MgAlB4 (P6/mmm), 2 + 2 superlattice / r2SCAN / V/N: 9 Å3/atom
zinc-blende ScN / PBEsol / V/N: 14 Å3/atom; vs expt.: ScN (Fm-3m): volume = 10.94 Å³/atom (diffraction)
Sc2Pt2Pd2ZnCd (P-4m2), superlattice period 2 + 2 / MACE-MPA-0 (machine-learned potential) / V/N: 17 Å3/atom
HfZr6In (P-6m2) / PET-OMat-S (machine-learned potential) / V/N: 23 Å3/atom
AgAuAl2S4 (P3m1), superlattice period 3 + 3 / PET-OMat-S (machine-learned potential) / V/N: 19 Å3/atom
Pt10CdIn (Cmmm), superlattice period 1 + 1 / r2SCAN / V/N: 16 Å3/atom
Y4O (C2/c) / PBEsol / V/N: 27 Å3/atom
ScCu2 (Imma) / HSE06 / V/N: 16 Å3/atom